Formula; Space group; Case; Functional; Remark; Result; experiment
cubic europium disilicide; P4_132; -; WC; -; theoretical band gap 0.00 eV; -
monoclinic ordered Mg0.5Zn0.5O; Pm; under biaxial strain of -1% in the (001) plane; GGA-PBE; -; "energy relative to the unstrained cell 2.278 meV/atom; mean in-plane stress, positive in tension -3.501 GPa"; -
orthorhombic Pb2Co3Fe3C2; Pmmm; under biaxial strain of +0.5% in the (100) plane; SevenNet-0 (machine-learned potential); -; "energy relative to the unstrained cell 0.388 meV/atom; mean in-plane stress, positive in tension 1.011 GPa"; -
cubic copper(I) oxide; Pn-3m; -; GW (G₀W₀@PBE); -; theoretical smallest direct gap 1.327 eV; band gap 2.1 eV (direct)
ZrSnS4; P2/m; -; rVV10; -; volume 23.5 Å³/atom; -
rhombohedral BiCsF4; R-3m; 1.5 GPa; DFT-LDA; -; volume 18.0 Å³/atom; -
Y2Se2Te; I-4m2; -; PET-MAD-S 1.6+D3(BJ) (machine-learned potential); -; lowest optical phonon at the zone centre (negative if imaginary) 22.65 cm⁻¹; -
rhombohedral AlGaNP; R3m; -; PET-OMAD-S (machine-learned potential); -; volume 15.4 Å³/atom; -
B2 TiNi; -; -; r2SCAN meta-GGA; -; formation energy -0.34 eV/atom; formation enthalpy -15.9 kcal/mol (CsCl type, 298 K)
ZrAs; Fm-3m; -; GGA-PBEsol; -; "density of states within about 0.2 eV of the Fermi level 0.500 states/eV per atom; mean Fermi velocity 7.281 10⁵ m/s; shear modulus (Hill average) 67.21 GPa; Young's modulus (Hill average) 172.0 GPa; elastic constant C11 331.3 GPa; elastic constant C12 29.19 GPa"; -
orthorhombic zinc germanium nitride; Pna2_1; -; PET-MAD-S 1.6 (machine-learned potential); -; volume 11.3 Å³/atom; volume 11.40 Å³/atom (diffraction)
monoclinic PbGeSiO6; P2; in the SnGeSiO6 lattice; GGA-PBE; -; "mean distance to the nearest neighbour 1.724 Å; mean distance from the Pb site to its 4 nearest neighbours 2.070 Å"; -
hexagonal CdPbSSe; P-6m2; -; DFT-LDA; -; formation energy -0.32 eV/atom; -
Sr2ZrTiO6; Pmm2; -; PBEsol+U; doubtful; volume 13.1 Å³/atom; -
monoclinic Pd2Pt2GeSi3; Pm; -; vdW-DF-cx; doubtful: it includes the strain energy of another functional's geometry; formation energy -0.60 eV/atom; -
tetragonal TaTi3ZrN5; I4mm; -; RPBE; doubtful: it includes the strain energy of another functional's geometry; formation energy -1.56 eV/atom; -